C1 Nb1 Ta1 (P3m1, #156) / MACE-MPA-0 (machine-learned potential) / volume 13.9 Å³ per atom
Ca1 O2 Zn1 (P3m1, #156) / GW (G0W0 from PBE) / computed smallest direct gap 2.873 eV
Na2 Nb1 O6 Ta1 (P4/mmm, #123), -3% biaxial strain in the (001) plane / GGA-PBE / lattice constant a 3.856 Å / lattice constant c 8.037 Å / density 5.778 g/cm³ / mean distance to the nearest neighbour 2.103 Å / shortest distance from Ta to its first shell of neighbours 1.928 Å / longest distance from Ta to its first shell of neighbours 2.015 Å
ordered Ta0.25Nb0.75W (Cmmm, #65), +4.5% shear strain between [001] and [010] / GGA-PBE / density of states within about 0.2 eV of the Fermi level 0.699 states/eV per atom / energy relative to the unstrained cell 11.20 meV/atom / shear stress 4.662 GPa
TiS2 (Fm-3m) / GFN1-xTB (tight binding) / volume 17.1 Å³ per atom; vs experiment: TiS2 (C2/m): volume 39.12 Å³/atom (diffraction)
ordered ZnS0.5Te0.5 (R3m, #160) / Stillinger-Weber (force field) / volume 24.3 Å³ per atom
Na2H2SbCl (Pm) / GGA-PBE (remark: doubtful) / hole mass (harmonic mean over directions) 0.654 m_e
Cd2 O6 Sn1 Zn3 (P3m1, #156) / GGA-PBE / density 5.895 g/cm³ / mean distance to the nearest neighbour 2.066 Å / lattice constant a 3.430 Å / lattice constant c 17.57 Å / mean distance from the Sn site to its 4 nearest neighbours 2.328 Å
Cu3PS4 (Pm) / r²SCAN / formation energy -0.26 eV per atom
pyrochlore Lu2Ti2O7 (Fd-3m, #227) / GGA-PBEsol / formation energy -3.40 eV per atom
S2 Zr1 (P21/c, #14), +2.4% biaxial strain in the (001) plane, other dimensions held / MACE-MPA-0+D3(BJ) (machine-learned potential) / energy relative to the unstrained cell 14.57 meV/atom / mean in-plane stress, positive in tension 4.708 GPa
As2 Ga1 P1 Zn3 (P-6m2, #187) / PET-OMAD-S (machine-learned potential) / lowest optical phonon at the zone centre (negative if imaginary) -67.66 cm⁻¹
ordered AlSb0.5As0.5 (P-4m2, #115) / GGA-PBE / transverse speed of sound in a polycrystal 2.932 km/s / elastic Debye temperature 324.1 K
As2 Pt1 (Pa-3, #205) / WC (remark: without LO-TO splitting) / highest zone-center phonon 285 cm⁻¹
Cd1 Mg3 Se1 Te3 (Pmm2, #25) / GGA-PBEsol / electron effective mass 0.16 electron masses
zinc blende GaN / GGA-PBEsol / volume 11.4 Å³ per atom; vs experiment: GaN (P63mc): volume 11.52 Å³/atom (diffraction)
Br2 Pb1, ultrathin sheet / PBE0@PBE / electron affinity 3.65 eV
N5 Nb3 Ti2 (I4/mmm, #139) / PET-OMat-S (machine-learned potential) / volume 10.5 Å³ per atom
Co2 Mg1 O4 (Pmmn, #59), -3.6% biaxial strain in the (100) plane / GGA-PBE / volume 9.3 Å³ per atom
ordered AlAs0.75Sb0.25 (Cm, #8) / GGA-PBEsol / electron effective mass 0.16 electron masses
Be3 C1 S1 (P3m1, #156), -2.4% biaxial strain in the (0001) plane / PBE+D3(BJ) / energy relative to the unstrained cell 14.59 meV/atom / mean in-plane stress, positive in tension -10.06 GPa
Cu1 Mn1 Sb1 (I-4m2, #119), +3% uniaxial strain along [110], other dimensions held / GGA-PBEsol / mean distance to the nearest neighbour 2.616 Å / shortest distance from Cu to its first shell of neighbours 2.616 Å / longest distance from Cu to its first shell of neighbours 2.616 Å
B2 CsI, -1.2% biaxial strain in the (110) plane / HSE06@PBE / computed band gap 4.58 eV; vs experiment: unstrained CsI (B2 (CsCl-type), Pm-3m): band gap 6.3 eV
ordered Na0.8Li0.2F (I4/mmm, #139), -1% biaxial strain in the (001) plane / GGA-PBE / strain normal to the (001) plane 0.541 %
LiFeS2O8 (C2/m), +1.5% biaxial strain in the (100) plane / PBE+U / largest spin moment on one atom 4.177 μB; vs experiment: unstrained LiFeS2O8 (P21/c): ordered moment 4.33 μB (for Fe, 1.85 K, neutron powder diffraction)
GeSiO4 (C2), -1.6% biaxial strain in the (001) plane / HSE06@PBE / computed band gap 6.46 eV
Sc4Al3N7 (R-3m), -4.5% biaxial strain in the (0001) plane / r²SCAN / strain normal to the (0001) plane 1.618 %
antifluorite Mg2Si / AM05 / shear modulus (Hill average) 46.36 GPa / Young's modulus (Hill average) 109.8 GPa / elastic constant C11 122.0 GPa / elastic constant C12 26.11 GPa / elastic constant C44 45.34 GPa; vs experiment: shear modulus 47.6 GPa (Voigt average from measured stiffnesses), Young's modulus 120 GPa (antifluorite), C11 121 GPa (300 K), C12 22 GPa (300 K), C44 46.4 GPa
Cu2 Sb2 Se5, ultrathin sheet / GGA-PBE / work function 4.98 eV
ordered Si1.5Ge0.5C (Cm, #8) / GGA-PBEsol / formation energy 0.48 eV per atom
ordered CdS0.5Se0.5 (P3m1, #156) / GGA-PBE / shear modulus (Hill average) 15.64 GPa / Young's modulus (Hill average) 42.38 GPa / elastic constant C11 70.82 GPa / elastic constant C12 40.44 GPa / elastic constant C13 34.10 GPa
Fe3 Ga1 Zr2 (P63/mmc, #194) / revTPSS / density of states within about 0.4 eV of the Fermi level 0.693 states/eV per atom / spin polarisation near the Fermi level -1.34 % / largest spin moment on one atom 1.671 μB